| Formula | Space group | Case | experimental value | Functional | Calculated E_g [eV] |
|---|---|---|---|---|---|
| Ca₂CuO₃ | Immm, orthorhombic | +0.5% uniaxial strain parallel to [001] | unstrained Ca2CuO3 (Immm): band gap 1.7 eV (electron spectroscopy) | PBEsol+DMFT | 1.18 |